{"formula": "rutile germanium oxide(001)", "sg": "#136", "case": "5.8 Å film", "xc": "r²SCAN", "electron affinity χ [eV]": 5.52}
{"formula": "Sn2SiGe3", "sg": "Cm", "case": "(010) surface, 4.2 Å film, hydrogen-capped", "xc": "PBE+D3(BJ)", "IP [eV]": 4.99}
{"formula": "rhombohedral Sr2Pt3O8", "sg": "#166", "xc": "SevenNet-0 (machine-learned potential)", "G_Hill [GPa]": 37.68, "Hill-averaged Young's modulus [GPa]": 102.6, "elastic constant C11 [GPa]": 196.0, "elastic constant C12 [GPa]": 116.7, "elastic constant C13 [GPa]": 87.57, "elastic constant C33 [GPa]": 151.1}
{"formula": "nickel monoaluminide", "case": "(001) slab, about 10 Å thick (on the ordered crystal's own axes)", "xc": "GGA-PBE", "work function φ [eV]": 3.81}
{"formula": "trigonal ZrCr3Al2C2", "sg": "#156", "case": "manganese on the chromium site (site 1 of 3), 1 in 12", "xc": "GGA-PBEsol", "unit cell dimension a [Å]": 2.937, "lattice parameter c [Å]": 13.11, "average of the 3 shortest interatomic distances from the doping site [Å]": 1.928, "relative change in volume per atom [%]": 0.489}
{"formula": "cobalt metal", "case": "(110) slab, about 9 Å thick, with Fe for the outermost Co", "xc": "GGA-PBEsol", "DOS near EF (about ±0.2 eV) [states/eV per atom]": 1.067, "spin polarization ratio near the Fermi energy [%]": -71.17, "maximum local spin moment [μB]": 2.854}
{"formula": "monoclinic Cu2InAlO4(010)", "sg": "#12", "case": "7.7 Å film", "xc": "HSE", "electron affinity χ [eV]": 4.12}
{"formula": "monoclinic palladium(II) selenite", "sg": "#11", "case": "nanosheet, 2 layers", "xc": "LAK", "theoretical minimum direct band gap [eV]": 1.700}
{"formula": "rhombohedral LiScTe2(11-20)", "sg": "#160", "case": "9.2 Å film", "xc": "GGA-PBEsol", "surface energy per unit area [J/m2]": -0.03}
{"formula": "In2Al2AsSb3", "sg": "Pm", "xc": "GGA-PBEsol", "mean interatomic distance between indium and its 4 nearest neighbouring atoms [Å]": 2.752}
{"formula": "MgV2O6", "sg": "C2/m", "case": "neutral V vacancy, 27-atom cell", "xc": "r²SCAN", "net spin magnetisation per cell [μB]": 0.998, "maximum local spin moment [μB]": 0.827}
{"formula": "B2 HfRu(110)", "case": "11.4 Å film", "xc": "revPBE", "DOS near EF (about ±0.2 eV) [states/eV per atom]": 0.583}
{"formula": "Ga2AsSb", "sg": "P3m1", "xc": "MACE-MPA-0 (machine-learned potential)", "cell volume per atom [Å^3/atom]": 26.9}
{"formula": "cubic Zr4CN3", "sg": "#221", "case": "neutral missing carbon atom, 32-atom cell, from the pure elements", "xc": "GGA-PBEsol", "remark": "doubtful", "ΔEf [eV]": 1.24}
{"formula": "Sr2HfTiO6", "sg": "I4/m", "case": "F substituting for O (6-fold site), 1 in 18", "xc": "GGA-PBE", "remark": "doubtful", "net spin magnetisation per cell [μB]": 0.129, "maximum local spin moment [μB]": 0.065}
{"formula": "trigonal BaSrGa3Al", "sg": "#156", "xc": "PET-OMAD-S (machine-learned potential)", "heat of formation [eV/atom]": -0.42}
{"formula": "Cd2HgZn2Te5", "sg": "Cm", "xc": "GGA-PBE", "harmonic average of the effective mass of holes over crystal directions [m0]": 0.097, "excess enthalpy over a mechanical mixture of Imm2 Cd3Zn2Te5 and Imm2 Hg3Zn2Te5 [meV/atom]": 0.960}
{"formula": "orthorhombic CsBaI3(001)", "sg": "#62", "case": "10.1 Å film", "xc": "WC", "theoretical bandgap [eV]": 4.03}
{"formula": "WCoCuAl", "sg": "P4mm", "case": "(110) surface, 7.9 Å film", "xc": "GGA-PBEsol", "surface energy per unit area [J/m2]": 2.42}
{"formula": "ScIn2N3", "sg": "Cmc21", "case": "(100) surface, 10.7 Å film", "xc": "GGA-PBE", "IP [eV]": 5.40}
{"formula": "TaNbN2", "sg": "P-6m2", "case": "neutral Ta-on-Nb antisite, 36-atom cell, from the pure elements", "xc": "MACE-MPA-0 (machine-learned potential)", "ΔEf [eV]": -0.06}
{"formula": "trigonal strontium cerium oxide(11-20)", "sg": "#156", "case": "3.9 Å film", "xc": "SCAN", "remark": "doubtful: it includes the strain energy of another functional's geometry", "surface energy per unit area [J/m2]": 0.86}
{"formula": "monoclinic gallium(III) nitride", "sg": "#12", "experimental value": "GaN (2H, P63mc): band gap 3.44 eV (direct)", "xc": "r²SCAN", "theoretical bandgap [eV]": 1.15}
{"formula": "rhombohedral GaAlO3", "sg": "#161", "experimental value": "GaAlO3 (alloy, R-3c): band gap 6.45 eV (film, XPS energy-loss onset)", "xc": "GGA-PBEsol", "theoretical bandgap [eV]": 3.96}
{"formula": "hexagonal Na3Ba3Bi2P", "sg": "#174", "xc": "SevenNet-l3i5 (machine-learned potential)", "heat of formation [eV/atom]": -0.77}
{"formula": "SrBiSbO6", "sg": "P312", "case": "(11-20) surface, 10.9 Å film", "xc": "GGA-PBEsol", "surface energy per unit area [J/m2]": 1.11}
{"formula": "wurtzite indium(III) antimonide(10-10)", "case": "16.1 Å film", "experimental value": "InSb (F-43m): ionisation energy 4.8 eV (photoemission threshold)", "xc": "PBEsol+D3(BJ)", "IP [eV]": 4.48}
{"formula": "rhombohedral Si4CGe3", "sg": "#160", "xc": "optB86b-vdW", "DOS near EF (about ±0.4 eV) [states/eV per atom]": 0.099}
{"formula": "monoclinic BiSb3Te6", "sg": "#8", "case": "neutral missing antimony atom (site 2 of 3), 30-atom cell, from the pure elements", "xc": "PBE+D3(BJ)", "ΔEf [eV]": 1.74}
{"formula": "orthorhombic Th2SiGe", "sg": "#26", "case": "neutral germanium self-interstitial, 32-atom cell", "xc": "GGA-PBEsol", "DOS near EF (about ±0.4 eV) [states/eV per atom]": 0.707}
{"formula": "rhombohedral In2TeSe", "sg": "#160", "case": "nanosheet, 1 layer", "xc": "PBE+D3", "theoretical bandgap [eV]": 1.15}
{"formula": "trigonal Cd3S2Se(11-20)", "sg": "#164", "case": "3.9 Å film", "xc": "PET-OMAD-S (machine-learned potential)", "surface energy per unit area [J/m2]": 0.46}